Computed values

BaSr3Mg2As4 [Cm] by HSE06 → calculated band gap 1.68 eV
2H delafossite CuAlO2, (10-10) biaxial strain, ε = +0.8% by HSE06 → cell parameter along the c axis 11.38 angstrom, volumetric mass density 5.048 g cm⁻³, average distance from each atom to its closest neighbor 1.883 angstrom, minimum first-shell coordination distance d_min of O 1.876 angstrom, maximum first-shell bond length around oxygen 1.919 angstrom, relative change in the (10-10) interplanar spacing -0.416 %; vs experimental value: unstrained CuAlO2 (P63/mmc): a = 2.863, c = 11.314 Å; unstrained CuAlO2 (rhombohedral, R-3m): density = 5.104 g/cm³ (X-ray)
CaMg2ZnBi2N6 [No. 1] by PBEsol → G_VRH 41.23 GPa, isotropic Young's modulus in the Voigt–Reuss–Hill (VRH) scheme 109.3 GPa, highest Γ-point phonon frequency of the simulation cell 653.6 cm-1, ΔH_mix relative to CaMg3Bi2N6 (P1) and CaZn3Bi2N6 (P1) 5.231 meV/atom, isotropic Poisson ratio (VRH) 0.325, longitudinal sound velocity vl (polycrystalline) 5.136 km/s
Ti2AuZn [I4/mmm] by PBEsol+DMFT → max. long-lived d moment (PM state) 0.396 μB, max. instantaneous d moment 1.724 μB, quasi-particle mass in units of the bare band mass 1.395
TiPtSe4 [No. 164] by LDA → formation energy -0.76 eV per atom
BaMgPH [No. 186] by DD-RSH-CAM → calculated band gap 2.25 eV
CdHg3O4 [No. 6], (010) biaxial strain, ε = -2% by r²SCAN+D3(BJ) → energy difference ΔE with respect to the unstrained lattice 7.096 meV/atom, ⟨σ∥⟩ (tension positive) -3.959 GPa
SnPtS2Te2 [No. 156] by rVV10 → mean density of states in a window of roughly ±0.2 eV centred on EF 0.417 states/eV per atom
Y5Te [No. 123] by HSE06 → calculated band gap 0.00 eV
CuSc2AsS2 [I-4m2] by N12 → bulk elastic modulus 68 GPa
half-Heusler AuCaBi by RPA@r²SCAN → formation energy -0.73 eV per atom
In2GeS [R-3m] by LDA (remark: doubtful: it includes the strain energy of another functional's geometry) → formation energy -0.19 eV per atom
Ba3Sb2O8 [No. 166], (0001) biaxial strain, ε = +1.2% by PBEsol+D3 → energy difference ΔE with respect to the unstrained lattice 1.737 meV/atom, ⟨σ∥⟩ (tension positive) 1.311 GPa
B1 GaN by PBEsol → bulk elastic modulus 231 GPa; vs experimental value: bulk modulus = 208 GPa (NaCl type, high-pressure phase, equation-of-state fit, high-pressure X-ray diffraction)
ZrPd2In [Fm-3m] by optB88-vdW → average volume per atom 18.2 Å³ per atom
Ba2PdAuP2 [No. 187], under an applied pressure of 4 GPa by HSE06 (remark: doubtful: the average over energy may be far from the value at the Fermi level itself, and can even change the other way) → mean density of states in a window of roughly ±0.2 eV centred on EF 0.167 states/eV per atom
RbAgBr2 [No. 129] by HSE06 → calculated band gap 2.92 eV
YScIn2N4 [Cm] by PET-OMAD-S (machine-learned potential) → G_VRH 97.66 GPa, isotropic Young's modulus in the Voigt–Reuss–Hill (VRH) scheme 246.2 GPa, isotropic Poisson ratio (VRH) 0.260, longitudinal sound velocity vl (polycrystalline) 6.619 km/s, polycrystalline shear wave velocity 3.768 km/s, Debye temperature from elastic constants 535.0 K
BaSrZn3O5 [No. 38] by LDA → average volume per atom 14.1 Å³ per atom
Ga3SeP2 [No. 71] by PBEsol → volumetric mass density 5.555 g cm⁻³, average distance from each atom to its closest neighbor 2.536 angstrom, unit cell dimension a 3.665 angstrom, cell length b 5.155 angstrom, cell parameter along the c axis 11.08 angstrom, average nearest-neighbor distance at the 6-coordinate Ga site 2.596 angstrom
Ba2ScAuO6 [Fm-3m] by r2SCAN → unit cell dimension a 8.188 angstrom, volumetric mass density 7.411 g cm⁻³, average distance from each atom to its closest neighbor 2.192 angstrom
MgLaNi4 [F-43m] by PBEsol → average volume per atom 14.5 Å³ per atom
Na2HgSiS3Se [Cm] by r2SCAN → calculated band gap 1.43 eV
VRh [No. 65], -0.8% [001] uniaxial strain by PBEsol → mean density of states in a window of roughly ±0.2 eV centred on EF 0.823 states/eV per atom, mean carrier speed at the Fermi energy 2.754 10⁵ m/s, energy difference ΔE with respect to the unstrained lattice 1.018 meV/atom, uniaxial stress (+ tensile, − compressive) -2.834 GPa